Calculated properties

r2SCAN meta-GGA gives Hf2NbCo4RhB2 (space group P4/mbm) a volume of 12.5 Å^3/atom.
r2SCAN meta-GGA predicts that La2Mo5N9 (space group P4/mmm) has a volume of 12.3 Å^3/atom.
r2SCAN meta-GGA gives NiTiF6 (space group R-3) a volume of 12.5 Å^3/atom.
DFT (PBE) predicts that EuIn (space group Pm-3m) has a volume of 30.8 Å^3/atom.
r2SCAN meta-GGA predicts that LiBaNi4As3 (space group Cmcm) (no spin) has a volume of 15.9 Å^3/atom.
r2SCAN meta-GGA predicts that B2C2N (space group I41/amd) has a volume of 6.1 Å^3/atom.
r2SCAN+rVV10 predicts that KAuI3 (space group P21/c) has a volume of 37.8 Å^3/atom. Experiment gives KAuI3 (P21/c) a volume of 39.01 Å³/atom (diffraction).
r2SCAN+U predicts that MoO(P2O7) (space group P1) has a volume of 14.1 Å^3/atom.
r2SCAN+D4 gives tetragonal BiOBr (space group P4/nmm) a volume of 21.2 Å^3/atom. Experiment gives BiOBr (P4/nmm) a volume of 20.64 Å³/atom (diffraction).
DFT (PBE) predicts that tetragonal yttrium oxyhydroxide has a volume of 10.7 Å^3/atom.
r2SCAN meta-GGA gives LiCrSe2 (space group Cmmm) a volume of 18.5 Å^3/atom.
r2SCAN+rVV10 predicts that ordered Cs0.5Na2.5As (space group P-3m1) has a volume of 29.5 Å^3/atom.